## C₇H₄Cl₂O in P2₁, (001) biaxial strain, ε = -3%
r²SCAN+D3(BJ) results
mean atomic volume: 12.0 Å^3/atom
observed: unstrained C7H4Cl2O (P21): volume 12.56 Å³/atom (120 K, diffraction)

## HfZr₅Se₆ in P6̄2m
SevenNet-0 (machine-learned potential) results
lowest q = 0 optical phonon frequency ν_opt (minus sign if imaginary): -97.62 cm⁻¹

## SnPt₂S₄Se₂ in P3m1, biaxially strained by +1.5% in the (0001) plane, cell otherwise fixed
r²SCANh results
calculated min. direct gap: 1.597 eV

## TaRu₄Au in F4̄3m
DFT-PBEsol results
D(E) averaged from about 0.2 eV below to about 0.2 eV above EF: 1.377 states/eV per atom
isotropic shear modulus μ (Hill approximation): 75.01 GPa
polycrystalline Young's modulus (Hill): 206.2 GPa
C11: 361.0 GPa
C12: 230.1 GPa
C44: 82.19 GPa

## MgPbZn₂Se₂S₂ in Cm
DFT-PBEsol results
average of the 4 shortest interatomic distances from the Pb site: 2.810 angstrom

## YAuOTe in Cmme
GW (G0W0@r²SCAN) results
calculated min. direct gap: 0.803 eV

## Ga₂Al₄P₃As₃ in Pm, (001) biaxial strain, ε = -0.5%
GFN1-xTB (tight binding) results
mean atomic volume: 21.8 Å^3/atom

## Rb₂CdSi in Cmcm
DFT (r2SCAN) results
formation enthalpy: -0.07 eV per atom

## Hf4TiS5Se5 in P3m1, +2% biaxial strain in the (0001) plane, other dimensions held
r²SCAN+D3(BJ) results
calculated band gap: 0.35 eV

## W₅TiN₆ in P3m1
HISS+SOC results
D(E) averaged from about 0.4 eV below to about 0.4 eV above EF: 0.409 states/eV per atom

## CaCu₂O₃ in Pmmn, (001) biaxial strain, ε = -0.5%
r²SCAN+D3(BJ)-ATM results
mean atomic volume: 11.9 Å^3/atom

## Ni₅Cu₃In₄ in P3m1, under 8 GPa pressure
DFT (LDA) results
D(E) averaged from about 0.4 eV below to about 0.4 eV above EF: 0.531 states/eV per atom

## V2Ta3Nb2C7 in R3m
DFT-PBEsol results
mean atomic volume: 10.4 Å^3/atom

## Zr₃Ni₄Ge₄ in Immm, (001) biaxial strain, ε = -2.4%
DFT-PBEsol results
mean atomic volume: 14.3 Å^3/atom

## InGe₂ in I4/mmm
MACE-MPA-0 (machine-learned potential) results
remark: doubtful: it relaxed to a cell whose proportions differ from the given one's by over 8%
C11: 40.55 GPa
C12: 48.06 GPa
C13: 42.15 GPa
C33: 46.17 GPa
C44: 3.13 GPa

## Au₈Zn₃ in C2/m
PET-OMat-S (machine-learned potential) results
formation enthalpy: -0.15 eV per atom

## Zr₂NiS₄ in Cm
PBE0 results
calculated min. direct gap: 1.413 eV

## LaSnTe₃ in P3̄1m
r²SCAN+D3(BJ) results
formation enthalpy: -0.93 eV per atom

## Ag₇Au in C2/m
GFN1-xTB (tight binding) results
isotropic shear modulus μ (Hill approximation): 20.35 GPa
polycrystalline Young's modulus (Hill): 57.52 GPa
isotropic Poisson ratio (VRH): 0.413
longitudinal wave speed cL in a polycrystal: 3.634 km/s
polycrystalline transverse sound velocity: 1.399 km/s
ΘD (elastic): 177.0 K

## rhombohedral graphite (C), +1.5% uniaxial deformation along [112̄0], cell otherwise fixed
optB88-vdW results
strain energy per atom: 6.122 meV/atom
σ (uniaxial, tension positive): 14.73 GPa

## ordered K₀.₅Rb₀.₅CdIrCl₆ in C2, ε_[100] = +2%, uniaxial
PET-OMat-S (machine-learned potential) results
mean atomic volume: 30.5 Å^3/atom

## Hf₂FePtSb₂ in I4̄2d, (001) biaxial strain, ε = +2.4%
DFT (r2SCAN) results
mh* (harmonic average over directions): 0.379 mₑ
strain energy per atom: 19.33 meV/atom
⟨σ∥⟩ (tension positive): 6.275 GPa

## LaPb₂ in Cmmm
SevenNet-l3i5 (machine-learned potential) results
remark: doubtful: it relaxed to a cell whose proportions differ from the given one's by over 8%; without LO-TO splitting
highest-frequency Γ mode without LO–TO splitting: 111 cm⁻¹

## KNbS₃ in Amm2, ε_[001] = -2.4%, uniaxial
PET-OMAD-S (machine-learned potential) results
strain energy per atom: 1.625 meV/atom
σ (uniaxial, tension positive): -0.960 GPa